Crystal & Space group & System & Theory & Result & experiment \\
\hline
Pd$_{4}$Cu$_{3}$Sn$_{2}$ & C2/m & - & PBEsol & cell length a 8.277 Å; b lattice parameter 4.027 Å; lattice parameter c 8.166 Å; mass density 10.71 g cm⁻³; average nearest-neighbour interatomic distance 2.639 Å; cell angle beta (conventional cell) 103.5 ° & - \\
LuBiC$_{3}$N$_{6}$ & R3 & +1% biaxial strain in the (0001) plane & HSE06 & cell length a 6.541 Å; lattice parameter c 14.85 Å; mass density 4.564 g cm⁻³; average nearest-neighbour interatomic distance 1.410 Å; distance from nitrogen to the closest atom in its first coordination shell 1.203 Å; maximum first-shell bond length around nitrogen 1.242 Å & - \\
C$_{6}$H$_{4}$S$_{4}$ & P2$_{1}$/c & at 4.5 GPa & r2SCAN+D3(BJ) & cell length a 12.93 Å; b lattice parameter 3.575 Å; lattice parameter c 17.10 Å; mass density 2.151 g cm⁻³; average nearest-neighbour interatomic distance 1.302 Å; distance from sulfur to the closest atom in its first coordination shell 1.728 Å & - \\
Ta$_{2}$VSnSe$_{8}$ & P3m1 & - & r2SCAN+rVV10 & cell length a 3.575 Å; lattice parameter c 25.09 Å; mass density 6.957 g cm⁻³; average nearest-neighbour interatomic distance 2.600 Å; distance from tin to the closest atom in its first coordination shell 2.646 Å; maximum first-shell bond length around tin 2.651 Å & - \\
Heusler MnCo$_{2}$Si & - & +1% biaxial strain in the (111) plane & PBEsol & cell length a 5.586 Å; mass density 7.655 g cm⁻³; average nearest-neighbour interatomic distance 2.391 Å; distance from manganese to the closest atom in its first coordination shell 2.398 Å; maximum first-shell bond length around manganese 2.426 Å; perpendicular strain ε$_{⊥}$ along the (111) normal -0.573 % & unstrained MnCo2Si (L2_1, Fm-3m): a = 5.66 Å \\
C$_{9}$H$_{7}$N$_{5}$ & P$\bar{1}$ & at 1.5 GPa & HSE06+D3 & cell length a 5.554 Å; b lattice parameter 6.933 Å; lattice parameter c 10.97 Å; mass density 1.566 g cm⁻³; average nearest-neighbour interatomic distance 1.161 Å; distance from hydrogen to the closest atom in its first coordination shell 1.077 Å & - \\
V$_{3}$WSi$_{2}$C$_{6}$ & P3m1 & P3m1 order with 17% unlike pairs & PBEsol & cell length a 3.114 Å; lattice parameter c 15.97 Å; mass density 5.757 g cm⁻³; average nearest-neighbour interatomic distance 1.916 Å & - \\
KSnH & P2$_{1}$/m & - & PBEsol & cell length a 5.285 Å; b lattice parameter 4.601 Å; lattice parameter c 7.048 Å; mass density 3.311 g cm⁻³; average nearest-neighbour interatomic distance 2.105 Å; cell angle beta (conventional cell) 111.6 ° & - \\
KU$_{2}$Se$_{6}$ & Immm & - & PBEsol & cell length a 3.932 Å; b lattice parameter 5.485 Å; lattice parameter c 21.51 Å; mass density 7.082 g cm⁻³; average nearest-neighbour interatomic distance 2.841 Å & a = 4.059, b = 5.558, c = 21.683 Å (153 K, diffraction, on the paper's own axes) \\
LaMnGe & Pmmn & spins up-down-up-down & PBEsol & cell length a 4.170 Å; b lattice parameter 4.169 Å; lattice parameter c 7.243 Å; mass density 7.027 g cm⁻³; average nearest-neighbour interatomic distance 2.713 Å & - \\
MgHgSe2 & I-42d & - & HSE06 & cell length a 6.044 Å; lattice parameter c 12.19 Å; mass density 5.709 g cm⁻³; average nearest-neighbour interatomic distance 2.602 Å & - \\
Ba$_{5}$V$_{5}$O$_{14}$ & P$\bar{3}$m1 & +1% biaxial strain in the (0001) plane & r2SCAN & cell length a 5.832 Å; lattice parameter c 11.98 Å; mass density 5.484 g cm⁻³; average nearest-neighbour interatomic distance 2.040 Å; distance from oxygen to the closest atom in its first coordination shell 1.700 Å; maximum first-shell bond length around oxygen 2.012 Å & unstrained Ba5V5O14 (P-3m1): a = 5.78, c = 11.897 Å (powder, Guinier XRD) \\
MgTi3Ru4 & R-3m & -1% biaxial strain in the (0001) plane & r2SCAN & cell length a 4.306 Å; lattice parameter c 21.35 Å; mass density 8.318 g cm⁻³; average nearest-neighbour interatomic distance 2.610 Å; distance from ruthenium to the closest atom in its first coordination shell 2.590 Å; maximum first-shell bond length around ruthenium 3.038 Å & - \\
PbS & Amm2 & +1% biaxial strain in the (001) plane & HSE06 & cell length a 4.158 Å; b lattice parameter 11.29 Å; lattice parameter c 8.527 Å; mass density 5.957 g cm⁻³; average nearest-neighbour interatomic distance 2.742 Å; distance from lead to the closest atom in its first coordination shell 2.734 Å & unstrained PbS (galena, Fm-3m): density 7.597 g/cm³ (298 K) \\
Sr$_{4}$Ga$_{6}$O$_{12}$S & I$\bar{4}$3m & - & r2SCAN & cell length a 9.513 Å; mass density 3.830 g cm⁻³; average nearest-neighbour interatomic distance 1.991 Å; distance from oxygen to the closest atom in its first coordination shell 1.840 Å; maximum first-shell bond length around oxygen 1.840 Å & - \\
CdIn$_{4}$P$_{4}$S & R3m & - & HSE06 & cell length a 4.169 Å; lattice parameter c 51.17 Å; mass density 4.707 g cm⁻³; average nearest-neighbour interatomic distance 2.532 Å; distance from indium to the closest atom in its first coordination shell 2.502 Å; maximum first-shell bond length around indium 2.575 Å & - \\
Ba$_{2}$Ag$_{4}$In$_{3}$Ga & P$\bar{4}$m2 & -0.5% uniaxial strain along [110] & r2SCAN & cell length a 4.794 Å; lattice parameter c 11.41 Å; mass density 7.093 g cm⁻³; average nearest-neighbour interatomic distance 2.963 Å; distance from barium to the closest atom in its first coordination shell 3.646 Å; maximum first-shell bond length around barium 3.762 Å & - \\
Hf$_{2}$Ga$_{3}$ & Cmcm & -0.75% uniaxial strain along [010] & PBEsol & cell length a 3.347 Å; b lattice parameter 25.00 Å; lattice parameter c 4.159 Å; mass density 10.81 g cm⁻³; average nearest-neighbour interatomic distance 2.600 Å; distance from hafnium to the closest atom in its first coordination shell 2.770 Å & - \\
C6H14AgN4O12 & P-1 & +1% biaxial strain in the (001) plane & r2SCAN+D3(BJ) & cell length a 5.282 Å; b lattice parameter 6.818 Å; lattice parameter c 10.21 Å; mass density 2.164 g cm⁻³; average nearest-neighbour interatomic distance 1.119 Å; distance from silver to the closest atom in its first coordination shell 2.155 Å & - \\
CoAl$_{2}$SO$_{8}$ & Cmmm & -1.6% biaxial strain in the (001) plane & HSE06 & cell length a 5.770 Å; b lattice parameter 6.130 Å; lattice parameter c 5.520 Å; mass density 4.643 g cm⁻³; average nearest-neighbour interatomic distance 1.700 Å; distance from aluminum to the closest atom in its first coordination shell 1.800 Å & - \\
delafossite YCuO$_{2}$ & R$\bar{3}$m & -2.4% biaxial strain in the (10-10) plane & HSE06 & cell length a 3.553 Å; lattice parameter c 16.71 Å; mass density 5.146 g cm⁻³; average nearest-neighbour interatomic distance 1.908 Å; distance from oxygen to the closest atom in its first coordination shell 1.796 Å; maximum first-shell bond length around oxygen 1.796 Å & unstrained YCuO2 (delafossite, R-3m): a = 3.533, c = 17.136 Å \\
TiZrO4 & C2/m & -3% uniaxial strain along [001] & r2SCAN & cell length a 12.73 Å; b lattice parameter 3.887 Å; lattice parameter c 6.611 Å; mass density 4.255 g cm⁻³; average nearest-neighbour interatomic distance 1.912 Å; distance from titanium to the closest atom in its first coordination shell 1.818 Å & unstrained TiZrO4 (orthorhombic, Pbcn): density 5.15 g/cm³ (theoretical density from unit cell) \\
Ta$_{4}$ReTe$_{10}$ & Cm & - & r2SCAN+rVV10 & cell length a 20.24 Å; b lattice parameter 3.654 Å; lattice parameter c 10.95 Å; mass density 9.023 g cm⁻³; average nearest-neighbour interatomic distance 2.751 Å; cell angle beta (conventional cell) 96.59 ° & - \\
Au$_{2}$Ag$_{3}$ & Immm & - & r2SCAN & cell length a 2.880 Å; b lattice parameter 4.147 Å; lattice parameter c 14.56 Å; mass density 13.70 g cm⁻³; average nearest-neighbour interatomic distance 2.880 Å; distance from silver to the closest atom in its first coordination shell 2.880 Å & - \\
Sc2MnCuGa4 & Amm2 & - & PBEsol & cell length a 6.368 Å; b lattice parameter 4.077 Å; lattice parameter c 9.722 Å; mass density 6.411 g cm⁻³; average nearest-neighbour interatomic distance 2.549 Å & - \\
GeHfSi2W2 & No. 38 & - & r2SCAN & cell length a 3.560 Å; b lattice parameter 4.227 Å; lattice parameter c 12.32 Å; mass density 12.09 g cm⁻³; average nearest-neighbour interatomic distance 2.602 Å & - \\
CsYMnCl$_{6}$ & P312 & - & HSE06 & cell length a 6.812 Å; lattice parameter c 7.759 Å; mass density 2.606 g cm⁻³; average nearest-neighbour interatomic distance 2.676 Å & - \\
Ca$_{6}$HfS$_{8}$ & Fm$\bar{3}$m & -3% uniaxial strain along [111] & HSE06 & cell length a 11.26 Å; mass density 3.144 g cm⁻³; average nearest-neighbour interatomic distance 2.696 Å; distance from sulfur to the closest atom in its first coordination shell 2.566 Å; maximum first-shell bond length around sulfur 2.841 Å; average Poisson strain 0.809 % & - \\
HP2-SiS$_{2}$ & - & - & r2SCAN & cell length a 7.379 Å; b lattice parameter 7.518 Å; lattice parameter c 15.06 Å; mass density 2.248 g cm⁻³; average nearest-neighbour interatomic distance 2.136 Å; cell angle beta (conventional cell) 101.9 ° & SiS2 (orthorhombic, Ibam): density 2.04 g/cm³ \\
V$_{4}$Ru$_{4}$Zn$_{3}$Cu & I4mm & - & r2SCAN & cell length a 4.201 Å; lattice parameter c 18.10 Å; mass density 9.023 g cm⁻³; average nearest-neighbour interatomic distance 2.500 Å & - \\
Co3SmB2 & P6/mmm, hexagonal & -3.6% uniaxial deformation along [0001] & PBEsol & cell length a 5.132 Å; lattice parameter c 2.787 Å; mass density 9.111 g cm⁻³; average nearest-neighbour interatomic distance 2.159 Å; distance from samarium to the closest atom in its first coordination shell 2.787 Å; maximum first-shell bond length around samarium 2.963 Å & unstrained Co3SmB2 (P6/mmm): a = 5.079, c = 3.031 Å (diffraction) \\
HfV2SiC4 & P3m1 & - & r2SCAN & cell length a 3.317 Å; lattice parameter c 10.15 Å; mass density 6.118 g cm⁻³; average nearest-neighbour interatomic distance 1.938 Å; distance from silicon to the closest atom in its first coordination shell 1.839 Å; maximum first-shell bond length around silicon 1.998 Å & - \\